Simulation summary

Al2InO6Sc (P21/c) ((001) plane strained biaxially by +0.5%) was studied in PBE, where its a equals 8.553 Å, its unit-cell edge length b equals 5.162 Å, its lattice parameter c equals 5.145 Å, its density equals 4.536 g cm⁻³, its mean nearest-neighbour distance equals 1.852 Å and its smallest first-neighbour distance of oxygen equals 1.780 Å.
Within PBE, LaCeBr6 (P-6) (-1.5% uniaxial strain along [0001]) is found to have an average volume per atom of 32 A^3/atom.
Within r2SCAN, Ti7C3N4 (R3m) (+1.5% biaxial strain in the (11-20) plane) is found to have an a of 3.048 Å, a lattice parameter c of 52.66 Å, a density of 5.079 g cm⁻³, a mean nearest-neighbour distance of 2.133 Å, a smallest first-neighbour distance of titanium of 2.118 Å and a longest Ti bond length in the first coordination shell of 2.212 Å.
Within PBE+D3(BJ), CdI2-type tin diselenide ((0001) plane strained biaxially by -3%) is found to have a strain-induced change in total energy of 17.84 meV atom⁻¹ and an average in-plane stress (tensile positive) of -3.912 GPa.
Within MACE-MPA-0 (machine-learned potential), K3O4RbSe (R3m) is found to have an average volume per atom of 25 A^3/atom.
CaO3SnZn (P4mm) was studied in rev-vdW-DF2, where its average volume per atom equals 16 A^3/atom.
Within PBE, vacancy-ordered double perovskite rubidium hexabromoplatinate (same cell size and shape as K2PtBr6) (remark: doubtful) is found to have a relative permittivity εr (electronic contribution, averaged over directions) of 3.987 and an isotropically averaged refractive index n(λ → ∞) of 1.997.
CdCo3O4 (P3m1) was studied in PBE (remark: not the ground state), where its density equals 5.679 g cm⁻³, its mean nearest-neighbour distance equals 1.984 Å, its a equals 3.300 Å, its lattice parameter c equals 10.95 Å and its average of the 4 shortest interatomic distances from the Co site equals 1.984 Å.
BaBiHfNaO6 (F-43m) was studied in HSE03, where its calculated direct band gap equals 2.909 eV.
Within LDA, MgO (Fm-3m) (+3% biaxial strain in the (111) plane) is found to have a calculated direct band gap of 4.130 eV. When unstrained MgO (rock-salt, Fm-3m) is measured, the band gap is 8.0 eV (approximate value).
Sc6NiTe2 (P-62m) (-2.4% uniaxial strain along [11-20]) was studied in PBEsol, where its average volume per atom equals 21 A^3/atom.
Within Stillinger-Weber (force field), CdHgSeTe (Pmm2) (-1% biaxial strain in the (001) plane) is found to have a strain-induced change in total energy of 1.200 meV atom⁻¹ and an average in-plane stress (tensile positive) of -0.627 GPa.
zinc oxide (P42/mnm) ((001) plane strained biaxially by +1%) was studied in PBEsol (remark: without LO-TO splitting), where its highest phonon wavenumber at q = 0 (without LO–TO splitting) equals 571 cm^-1. As measured, ZnO (P63mc) has a highest zone-centre phonon of 552 cm⁻¹ (the silent B1 mode, at 10 K, by inelastic neutron scattering, on a single crystal).
rhenium (Fm-3m) was studied in PBEsol, where its average volume per atom equals 15 A^3/atom. In experiments on Re (P63/mmc), the volume is 14.71 Å³/atom (diffraction).
Within r2SCAN, BaClSbSr (P4/mmm) is found to have an elastic tensor component C44 of 11.38 GPa, a VRH Poisson's ratio of 0.245, a vL (polycrystal) of 3.631 km s⁻¹, an isotropic aggregate VS of 2.110 km s⁻¹ and a Debye characteristic temperature from elastic data of 208.8 K.
Within PET-OMat-S (machine-learned potential), MgMnOSe (Pm) ((010) plane strained biaxially by -1%) is found to have a strain-induced change in total energy of -19.41 meV atom⁻¹ and an average in-plane stress (tensile positive) of -4.312 GPa.